formula; space group; case; method; remark; result; experiment
SrBi2TiO6; R3; -; HSE06; -; volume 15 Å³ per atom; -
TiTaNbN3; P3m1; at 9 gigapascals; r2SCAN; -; density of states within about 0.2 eV of the Fermi level 0.413 states/eV per atom; -
ordered Zr0.5Ti0.5SeHBr; R3m; -0.75% biaxial strain parallel to (0001); HSE06+D3; -; calculated band gap 2.0 eV; -
Ti5Mo4Al; P4/mmm; -; HSE12; -; density of states within about 0.2 eV of the Fermi level 0.814 states/eV per atom; -
L12 ZrIr3; Pm-3m; at 2 GPa; HSE06; -; volume 15 Å³ per atom; ZrIr3 (Pm-3m) at ambient pressure: volume = 15.33 Å³/atom (diffraction)
Co2PdPtNi5; P1; -; PBEsol; doubtful: it relaxed to a cell whose proportions differ from the given one's by over 8%; calculated band gap 0.0 eV; -
Na3CrH6; C2/m; -0.5% biaxial strain in the (001) plane; SevenNet-l3i5 (machine-learned potential); -; volume 11 Å³ per atom; -
PbZn7O8; P3m1; -; MS0; doubtful: it includes the strain energy of another functional's geometry; formation energy -1.4 eV per atom; -
NaSn2Te3; Immm; -; r2SCAN; -; density of states within about 0.2 eV of the Fermi level 0.434 states/eV per atom; -
Hf3Ti3Ge2Si; P-62m; -; HSE06; doubtful: it includes the strain energy of another functional's geometry; formation energy -0.8 eV per atom; -
ZrTaSn2S8; P2/m; +1.2% biaxial strain parallel to (100); optB88-vdW; -; density of states within about 0.4 eV of the Fermi level 0.221 states/eV per atom; -
HfIrCu; Cmcm; -; SevenNet-0 (machine-learned potential); -; "shear modulus (Hill average) 32.63 GPa; Young's modulus (Hill average) 91.65 GPa; Poisson's ratio (Hill average) 0.404; longitudinal speed of sound in a polycrystal 3.698 km/s; transverse speed of sound in a polycrystal 1.482 km/s; elastic Debye temperature 197.6 K"; -